First-principles data

Measurements on CePt (Cmcm) find a volume of 23.78 Å³/atom (diffraction). According to GGA-PBE, CePt [Cmcm] has a volume of 23.7 Å³ per atom.

At the r²SCAN level, Sr5Sn2P6 [Pbam] shows a volume of 27.1 Å³ per atom.

At the r2SCAN+U level, CsNiO2 [P-1] shows a volume of 21.9 Å³ per atom.

According to HSE, Pb2HfZrO6 [Cm] has a volume of 14.5 Å³ per atom.